DFT results

Measurements on Rb3NbO8 (I-42m) find a highest zone-centre phonon of 838 cm⁻¹ (powder, Raman). At the r2SCAN level, tetragonal Rb₃NbO₈ (I-42m) (remark: without LO-TO splitting) shows a maximum zone-center phonon frequency (no LO-TO splitting) of 911 cm^-1.

At the MACE-MPA-0 (machine-learned potential) level, Pb4HgS3Se2 (I4/mmm) (remark: without LO-TO splitting) shows a maximum zone-center phonon frequency (no LO-TO splitting) of 285 cm^-1.

According to PBEsol, Ge2SnSSe2 (Imm2) (remark: doubtful: it relaxed to a cell whose proportions differ from the given one's by over 8%; without LO-TO splitting) has a maximum zone-center phonon frequency (no LO-TO splitting) of 207 cm^-1.

According to PET-OMat-S (machine-learned potential), tetragonal PtFe₆Ni₇ (P4/mmm) (remark: without LO-TO splitting) has a maximum zone-center phonon frequency (no LO-TO splitting) of 277 cm^-1.

At the LDA level, tetragonal Hf₂ReRh (P4/mmm) (remark: without LO-TO splitting) shows a maximum zone-center phonon frequency (no LO-TO splitting) of 201 cm^-1.

At the PBEsol level, CdZn5S5Se (P3m1) (remark: without LO-TO splitting) shows a maximum zone-center phonon frequency (no LO-TO splitting) of 341 cm^-1.

At the PET-OMat-S (machine-learned potential) level, monoclinic Fe₃Ru₂Pt₄Ni₃ (P2/m) (remark: not the ground state; without LO-TO splitting) shows a maximum zone-center phonon frequency (no LO-TO splitting) of 243 cm^-1.

At the PBEsol level, tetragonal K₃NbO₄ (I-42m) (remark: without LO-TO splitting) shows a maximum zone-center phonon frequency (no LO-TO splitting) of 802 cm^-1.

At the HSE06 level, CrPt4AuP (P4/mmm) (remark: without LO-TO splitting) shows a maximum zone-center phonon frequency (no LO-TO splitting) of 349 cm^-1.

At the HSE06 level, tetragonal Ti₂Fe₂Rh₂InAl (P-4m2) (remark: without LO-TO splitting) shows a maximum zone-center phonon frequency (no LO-TO splitting) of 379 cm^-1.

According to MACE-MPA-0 (machine-learned potential), rhombohedral CoPtNi₅ (R3m) (remark: without LO-TO splitting) has a maximum zone-center phonon frequency (no LO-TO splitting) of 267 cm^-1.

At the r2SCAN level, cubic LiHfIrSn (F-43m) (remark: without LO-TO splitting) shows a maximum zone-center phonon frequency (no LO-TO splitting) of 382 cm^-1.